Simulation summary

Crystal  Symmetry  System  Method  Remark  Result  measured
FeNiB2  No. 74  (001) biaxial strain, ε = +4.5%  DFT (PBEsol)  -  net spin moment 0.20 μB/atom  -
Y2CoSi2  No. 12  -  DFT (PBE)  -  E_form -0.78 eV atom⁻¹  -
BaSrTi2O6  No. 123  +1.6% [001] uniaxial strain  AM05  -  energy difference ΔE with respect to the unstrained lattice 2.577 meV atom⁻¹; tension-positive uniaxial stress 4.185 GPa  -
WMo3Te8  No. 25  -  DFT-LDA  doubtful  me* 0.48 m0  -
WMoS4  -  two-dimensional crystal, same cell size and shape as WMoSe4  DFT (PBE)  -  frequency of the lowest Γ-point optical mode (negative values denote imaginary frequencies) 129.9 cm^-1  -
Co4AlGe3  No. 146  -  DFT (PBEsol)  -  E_form -0.34 eV atom⁻¹  -
ZrTi3Si4  No. 25  -  MACE-MPA-0 (machine-learned potential)  -  mean atomic volume 15.6 A^3/atom  -
FeNiO2  No. 156  -  AM05  -  net spin moment 1.46 μB/atom  -
ScNbC2  R-3m  -3% biaxial strain in the (11-20) plane  DFT (PBEsol)  -  lattice parameter c 15.31 angstrom; D_calc 6.115 g/cc; mean nearest-neighbour distance 2.173 angstrom; min. Sc–1NN distance 2.221 angstrom; distance from scandium to the furthest atom in its first coordination sphere 2.277 angstrom; perpendicular strain ε⊥ along the (11-20) normal 1.711 %  -
AlBNAs  P-6m2  -  HSE03  -  calculated bandgap energy 0.00 eV  -
BaHg2Si2S7  No. 7  -  DFT (PBEsol)  -  D_calc 4.196 g/cc; mean nearest-neighbour distance 2.277 angstrom; lattice parameter a 6.670 angstrom; b lattice parameter 7.480 angstrom; lattice parameter c 14.11 angstrom; angle β between the conventional lattice vectors a and c 112.9 deg  -
CdHgAsI  No. 160  ε_biax = +2.25% in the (11-20) plane, all other strains zero  MACE-MPA-0 (machine-learned potential)  -  energy difference ΔE with respect to the unstrained lattice 7.198 meV atom⁻¹; half-trace of the in-plane stress tensor (compression negative) 1.347 GPa  -
InGaSSe  No. 164  (0001) biaxial strain, ε = +3.6%  PET-MAD-S 1.6+D3(BJ) (machine-learned potential)  -  frequency of the lowest Γ-point optical mode (negative values denote imaginary frequencies) 22.14 cm^-1  -
Ge5C3  No. 156  at a pressure of 4 GPa  r2SCAN meta-GGA  -  ΔV/V0 -3.815 %  -
TiMoN2  No. 187  ε_biax = +1.6% in the (0001) plane, all other strains zero  DFT (PBE)  -  mean nearest-neighbour distance 2.174 angstrom; min. Mo–1NN distance 2.163 angstrom; distance from molybdenum to the furthest atom in its first coordination sphere 2.163 angstrom  -
Sr2MgB2O6  No. 12  (010) biaxial strain, ε = -1.5%  MACE-MPA-0 (machine-learned potential)  -  mean atomic volume 11.5 A^3/atom  unstrained Sr2MgB2O6 (C2/m): volume = 11.35 Å³/atom (113 K, diffraction)